SrTa<sub>2</sub>O<sub>6</sub> in C2/m, +0.5% (100) biaxial strain by r2SCAN meta-GGA -> V/N 15 Å^3/atom; vs expt.: unstrained SrTa2O6 (Pnma): volume 13.12 Å³/atom (diffraction)
BaBF<sub>5</sub> in Pmn2<sub>1</sub> by PET-OMat-S+D3(BJ) (machine-learned potential) -> V/N 14 Å^3/atom
CsCN in Pmmn by DFT (PBEsol) -> V/N 30 Å^3/atom
SnPtS<sub>2</sub>Te<sub>2</sub> in Imm2 by DFT (PBEsol) -> V/N 26 Å^3/atom
LaScAl2O6 in Imm2, +0.8% biaxial strain in the (001) plane by DFT (PBEsol) -> V/N 10 Å^3/atom
GdY<sub>3</sub>Cu<sub>2</sub>O<sub>8</sub> in Amm2, -2% [010] uniaxial strain by r2SCAN meta-GGA -> V/N 12 Å^3/atom
Pb<sub>4</sub>CGe<sub>3</sub> in P3m1 by DFT (PBEsol) -> V/N 27 Å^3/atom
InSeBr in P3m1 by vdW-DF3-opt1 -> V/N 28 Å^3/atom
CuBiTe<sub>3</sub> in Cmc2<sub>1</sub> by DFT-LDA -> V/N 31 Å^3/atom
KZnInCl<sub>6</sub> in P312 by r2SCAN meta-GGA -> V/N 28 Å^3/atom
Sr2HfTiO6 in P4/mmm, at 2.5 GPa by r2SCAN+D3(BJ)-ATM -> V/N 13 Å^3/atom
Ba<sub>2</sub>AlGaSn<sub>2</sub>H<sub>2</sub> in P3m1, +1.5% [0001] uniaxial strain by DFT (PBEsol) -> V/N 24 Å^3/atom
Ta<sub>3</sub>Pt in Cmmm, at a pressure of 8 GPa by MACE-MPA-0 (machine-learned potential) -> V/N 17 Å^3/atom
ordered In<sub>0.2</sub>Ga<sub>0.8</sub>N in Cm, at a pressure of 6 GPa by GFN1-xTB (tight binding) -> V/N 13 Å^3/atom
Ta8Nb2Pd in C2/m by PET-OMat-S (machine-learned potential) -> V/N 18 Å^3/atom
ordered W<sub>0.5</sub>Mo<sub>0.5</sub>O<sub>3</sub> in R3m by r2SCAN meta-GGA -> V/N 14 Å^3/atom